## TiZrN₂ in R3̄m, (112̄0) face, 9.4 Å thin film
DFT-PBE results
mean nearest-neighbour (NN) spacing: 2.101 Å
slab thickness between the outermost nuclei: 7.724 Å
minimum distance between any two atoms: 1.988 Å

## ScGe2NbO8 in I-4, neutral Ge vacancy (site 1 of 2), 24-atom cell
DFT-PBEsol results
average outward movement of the atoms coordinating the defect site: 0.216 Å
maximum atomic displacement in the host lattice: 0.255 Å

## ZrTe5 in Cmcm, sheet, 2 layers
DFT-PBEsol results
remark: doubtful: the k-points may have missed a band edge, or a crossing of bands
ionization potential: 4.52 eV

## MgGeN₂ in P3m1, (112̄0) face, 8.0 Å thin film
DFT-PBEsol results
ionization potential: 4.93 eV

## wurtzite GaN in P63mc, (10-10) surface, 8.3 Å film
DFT-PBE results
remark: doubtful: it includes the strain energy of another functional's geometry
γ_surf: 1.77 J/m2

## Ti2Cu in I4/mmm, (100) surface, 7.2 Å film
PET-OMat-S (machine-learned potential) results
γ_surf: 2.04 J/m2

## Ru₂NbTa in P4/mmm
DFT-PBE results
electronic density of states near the Fermi level (within about 0.2 eV): 0.895 states/eV per atom
average band velocity magnitude at EF: 3.712 10⁵ m/s

## TaZrS₄ in P2/m, 2D sheet, 2 ML
DFT (LDA) results
vacuum work function: 5.55 eV

## Ge2N2O in Cmc21, neutral N vacancy, 30-atom cell
DFT-PBEsol results
theoretical largest gap near EF: 1.274 eV
theoretical E_LUMO − E_HOMO: 0.166 eV

## zincblende InSb in F4̄3m, (110) face, 6.9 Å thin film
WC results
EA: 4.35 eV
experimental value: electron affinity 4.59 eV (single crystal, (110) face, photoelectric threshold minus gap)

## CdCl2 in R-3m, sheet, 2 layers
PET-OMat-S+D3(BJ) (machine-learned potential) results
cleaving energy: 0.20 J/m2

## Zn₃MgSi₄N₈ in P1
optB88-vdW results
remark: doubtful: it includes the strain energy of another functional's geometry
enthalpy of formation: -1.06 eV per atom

## CdMgTe₂ in R3m, (112̄0) face, 9.3 Å thin film
DFT-PBE results
ionization potential: 5.59 eV

## Sr₂Na₂CS in P6̄, point defect As_S (site 2 of 3), substitution level 1/6
DFT-PBEsol results
largest local magnetic moment (spin contribution): 0.137 μ_B

## Zn₃MgO₄ in Pmm2, point defect N_O (next to 2 Mg and 2 Zn), doped with 6.25% nitrogen
DFT-PBEsol results
remark: doubtful
net spin magnetization integrated over the cell: 0.998 μ_B
largest local magnetic moment (spin contribution): 0.380 μ_B

## Cu₈SbAs₃ in Amm2, point defect Sn_As (site 1 of 2), substitution level 1/6
SevenNet-l3i5 (machine-learned potential) results
substitutional energy: 0.00 eV

## Ga₃NO₃ in P6₃/m, (0001) face, 6.2 Å thin film
SevenNet-0 (machine-learned potential) results
γ_surf: 0.95 J/m2

## Ag₃Ca₃As₂P in P6̄2c
DFT-PBEsol results
enthalpy of formation: -0.81 eV per atom

## δ-Al3Ni2 in P-3m1, neutral Ni vacancy, 30-atom cell
DFT-PBE results
electronic density of states near the Fermi level (within about 0.4 eV): 0.322 states/eV per atom

## RuS₂ in Pnnm, (001) face, 3.6 Å thin film
DFT-PBE results
vacuum work function: 5.33 eV

## SrSi2 in P4332, (001) surface, 4.9 Å film
DFT-PBEsol results
γ_surf: 0.92 J/m2

## C₃Si₇ in Imm2
DFT-PBE results
theoretical band-gap energy: 0.00 eV

## W2NiCuAl4 in P4/mmm
DFT-PBEsol results
length of lattice vector a: 3.806 Å
lattice constant c: 7.645 Å

## ThOS in P4/nmm, (100) face, 9.8 Å thin film
DFT-r2SCAN results
theoretical band-gap energy: 2.32 eV
experimental value: ThOS (P4/nmm): optical gap 2.22 eV (at an unstated temperature, by optical absorption, on a single crystal)